Benchmark for antifluorite K2Se

Cohesive energy
- calculated, GGA-PBE: 2.56 eV/atom
- calculated, r2SCAN meta-GGA: 2.71 eV/atom
- calculated, r2SCAN+rVV10: 2.81 eV/atom
- measured: 175 kcal/mol, or 2.53 eV per atom (298 K)
- measured: 2.7 eV per atom (heats of formation)

Lattice constant a
- calculated, GGA-PBE: 7.743 Å
- calculated, HSE06 hybrid DFT: 7.697 Å
- calculated, DFT-LDA: 7.454 Å
- calculated, optB88-vdW: 7.64 Å
- calculated, LAK: 7.66 Å
- calculated, r2SCAN0: 7.666 Å
- calculated, BEEF-vdW: 7.819 Å
- calculated, BLYP: 7.858 Å
- calculated, revPBE+D3: 7.63 Å
- calculated, r2SCAN meta-GGA: 7.684 Å
- calculated, GGA-PBEsol: 7.608 Å
- calculated, PBE0: 7.701 Å
- calculated, SCAN: 7.646 Å
- calculated, HSE06+D3: 7.506 Å
- measured: 7.692 Å (antifluorite)
- measured: 7.69 Å (cF12)
- measured: 7.68 Å (fluorite, X-ray diffraction)

Melting point
- calculated, r2SCAN meta-GGA: 977.2 K
- measured: 800 °C, or 1073 K
- measured: 820 °C, or 1093 K

Formation energy
- calculated, vdW-DF-cx: -1.121 eV/atom
- calculated, GGA-PBEsol: -1.092 eV/atom
- calculated, GGA-PBE: -1.11 eV/atom
- calculated, r2SCAN meta-GGA: -1.299 eV/atom
- calculated, r2SCAN-L: -1.241 eV/atom
- calculated, RPBE: -1.07 eV/atom
- calculated, revTPSS: -1.161 eV/atom
- calculated, HSE06 hybrid DFT: -1.202 eV/atom
- calculated, PBE0: -1.218 eV/atom
- calculated, PBE+D3: -1.135 eV/atom
- calculated, SCAN: -1.284 eV/atom
- calculated, HSEsol: -1.207 eV/atom
- calculated, LAK: -1.295 eV/atom
- calculated, DFT-LDA: -1.14 eV/atom
- measured: -373 kJ/mol, or -1.29 eV/atom (formation enthalpy, CaF2 structure (C1), 298 K)

Volume
- calculated, GGA-PBEsol: 36.7 Å³/atom
- calculated, PBE0: 38.06 Å³/atom
- calculated, vdW-DF3-opt2: 36.85 Å³/atom
- calculated, r2SCAN+D4: 37.41 Å³/atom
- calculated, revTPSS: 38.5 Å³/atom
- calculated, PBE+D3(BJ): 37.05 Å³/atom
- calculated, r2SCAN meta-GGA: 37.8 Å³/atom
- calculated, revPBE+D3: 37.01 Å³/atom
- calculated, HSE06 hybrid DFT: 38.1 Å³/atom
- calculated, r2SCAN+rVV10: 36.99 Å³/atom
- calculated, r2SCANh: 37.73 Å³/atom
- calculated, HSE06+D3: 35.24 Å³/atom
- calculated, HSEsol: 36.66 Å³/atom
- calculated, PET-OMAD-S (machine-learned potential): 36.76 Å³/atom
- measured: 37.69 Å³/atom (diffraction)

Density
- calculated, r2SCAN meta-GGA: 2.3 g/cm³
- calculated, GGA-PBEsol: 2.361 g/cm³
- calculated, DFT-LDA: 2.522 g/cm³
- calculated, HSE06 hybrid DFT: 2.28 g/cm³
- calculated, GGA-PBE: 2.25 g/cm³
- calculated, r2SCAN+rVV10: 2.35 g/cm³
- measured: 2.29 g/cm³
- measured: 2.3 g/cm³
- measured: 2.251 g/cm³ (C1 type)